According to G0W0 with spin-orbit coupling, AlGeTe in R-3m has a theoretical E_gap of 1.3 eV.
At the DD-r²SCANH with spin-orbit coupling level, AlSe (aluminium monoselenide) in P63/mmc shows a theoretical E_gap of 2.3 eV.
In experiments on AgAlS2 (I-42d), the band gap is 3.13 eV (single crystal, room-temperature gap). At the r2SCAN level, chalcopyrite silver thioaluminate shows a theoretical E_gap of 2.5 eV.
According to HSE06, AgZn2AlSe4 in I-4 has a theoretical E_gap of 2.0 eV.